{"compound": "LiO", "space_group": "P-62m", "system": "at 9 GPa", "experiment": "LiO (P63/mmc) at ambient pressure: optical gap 3.0 eV (powder, 295 K, UV/Vis diffuse reflectance)", "method": "HSE06", "computed band gap [eV]": 4.09}
{"compound": "IrRuSi2", "space_group": "#31", "method": "vdW-DF", "computed band gap [eV]": 0.00}
{"compound": "Ba3Al2MoO9", "space_group": "#164", "system": "at 6 GPa", "method": "HSE06", "computed band gap [eV]": 3.11}
{"compound": "Ag2ZrCl6", "space_group": "#148", "system": "+2% biaxial strain in the (0001) plane, other dimensions held", "method": "M08-SO", "computed band gap [eV]": 6.97}
{"compound": "CoCuAl", "space_group": "#107", "system": "-3.6% uniaxial strain along [110], other dimensions held", "method": "LDA", "computed band gap [eV]": 0.00}
{"compound": "BeO", "space_group": "I4/m", "system": "+3% biaxial strain in the (001) plane", "experiment": "unstrained BeO (P63mc): band gap 10.6 eV", "method": "r2SCAN50", "computed band gap [eV]": 11.20}
{"compound": "CSi3Ge4", "space_group": "#156", "method": "HSE06", "computed band gap [eV]": 0.00}
{"compound": "VWCN", "space_group": "#156", "system": "-0.8% uniaxial strain along [11-20]", "method": "OFR2", "computed band gap [eV]": 0.00}
{"compound": "TiRuCu4", "space_group": "F-43m", "method": "r2SCAN", "computed band gap [eV]": 0.00}
{"compound": "AgCu2Al", "space_group": "#187", "method": "HSE06", "computed band gap [eV]": 0.00}
{"compound": "Ca2ScNbO6", "space_group": "#225", "method": "HSE06", "computed band gap [eV]": 4.34}
{"compound": "GeSiC2", "space_group": "#160", "system": "at 10 GPa", "method": "HSE06", "computed band gap [eV]": 1.02}
{"compound": "BaPb3Ga4O10", "space_group": "#1", "method": "GW (G0W0@r2SCAN)", "computed band gap [eV]": 3.78}
{"compound": "LiRhSSe", "space_group": "#160", "method": "HSE06", "computed band gap [eV]": 1.77}
{"compound": "KMnSe2", "space_group": "#119", "method": "LDA", "computed band gap [eV]": 0.00}
{"compound": "In2Au3P5", "space_group": "#160", "method": "HSE06", "computed band gap [eV]": 0.00}
{"compound": "MgZnO2", "space_group": "#166", "experiment": "Mg0.5Zn0.5O (alloy): band gap 4.5 eV (film)", "method": "LDA", "computed band gap [eV]": 2.27}
{"compound": "Zn2GeSe4", "space_group": "#121", "method": "EV93", "computed band gap [eV]": 2.06}
{"compound": "Mg2Pt3Zn3", "space_group": "#38", "method": "HSE06", "computed band gap [eV]": 0.00}
{"compound": "GaPOS3", "space_group": "#1", "system": "-1.2% uniaxial strain along [001]", "method": "GW (G0W0@HSE06)", "computed band gap [eV]": 5.17}
{"compound": "TaNbRu", "space_group": "#107", "method": "HISS", "computed band gap [eV]": 0.00}
{"compound": "HgZnSSe", "space_group": "P3m1", "system": "+3% biaxial strain in the (0001) plane", "method": "ωB97X", "computed band gap [eV]": 5.01}
{"compound": "Ga2AlPAs2", "space_group": "#156", "method": "RS-DDH", "computed band gap [eV]": 1.73}
{"compound": "B3PAsSb", "space_group": "Imm2", "system": "at 6 GPa", "method": "HSE06", "computed band gap [eV]": 1.17}